[PET-OMat-S (machine-learned potential)] β-germanium nitride, point defect B_Ge, on 1 of 12 sublattice sites: substitution energy = 0.32 eV
[GLLB-SC] beta-GaAlO3 in C2/m: computed smallest direct gap = 5.608 eV [experiment: GaAlO3 (alloy, R-3c): band gap = 6.45 eV (film, XPS energy-loss onset)]
[PBE0@PBE] monoclinic Cd4 Cl1 I1 P6 in C2: computed band gap = 2.49 eV
[PET-OMat-S (machine-learned potential)] rhombohedral Br3 Cl3 Cs2 Ti1 in R3m (remark: without LO-TO splitting): top optical phonon = 307 cm⁻¹
[PBE] cuprostibite (dicopper antimonide), (001) slab, thickness t = 12.3 Å: mean distance to the nearest neighbour = 2.615 Å, distance between the film's outermost nuclei = 10.08 Å, shortest distance between two atoms = 2.534 Å
[PW91] GaAlN2, (11-20) film, about 8 Å thick, with Sc for the outermost Al: ionization potential = 4.47 eV
[WC] tetragonal B2 Cr1 Mo1 in I4_1md: density of states within about 0.2 eV of the Fermi level = 0.481 states/eV per atom
[PBE] Cr3Si-type trimolybdenum silicide, point defect As_Si, on 1 of 8 sublattice sites: lattice constant a = 4.908 Å, mean distance from the doped site to its 12 nearest neighbours = 2.764 Å, change in volume per atom = 0.399 %
[rev-vdW-DF2] hexagonal BAs (boron arsenide) in P6_3/mmc, freestanding sheet, number of layers: 4 (remark: doubtful): height between the outermost atoms = 11.03 Å
[PBE] Ti (titanium), (10-10)-oriented film, about 10 Å thick, with niobium in place of the outermost titanium: work function = 4.67 eV
[PBE] anatase hafnium oxide (100) surface, thickness t = 4.0 Å: ionization potential = 7.08 eV
[LDA] GeSSe in P3m1 (remark: without LO-TO splitting): top optical phonon = 354 cm⁻¹
[PBE+D3(BJ)] LiBi7SbInTe14 in Pm: computed band gap = 0.00 eV
[r²SCAN] 3R-copper indium oxide (11-20) surface, thickness t = 5.0 Å: computed band gap = 0.56 eV
[RPBE] Nb4AlTe8 in F-43m, (001) surface, 16.9 Å film: work function = 4.71 eV
[PBE+D3(BJ)] monoclinic Mo1 S2 Se2 W1 in Cm, freestanding sheet, number of layers: 2: cleavage energy = 0.56 J/m²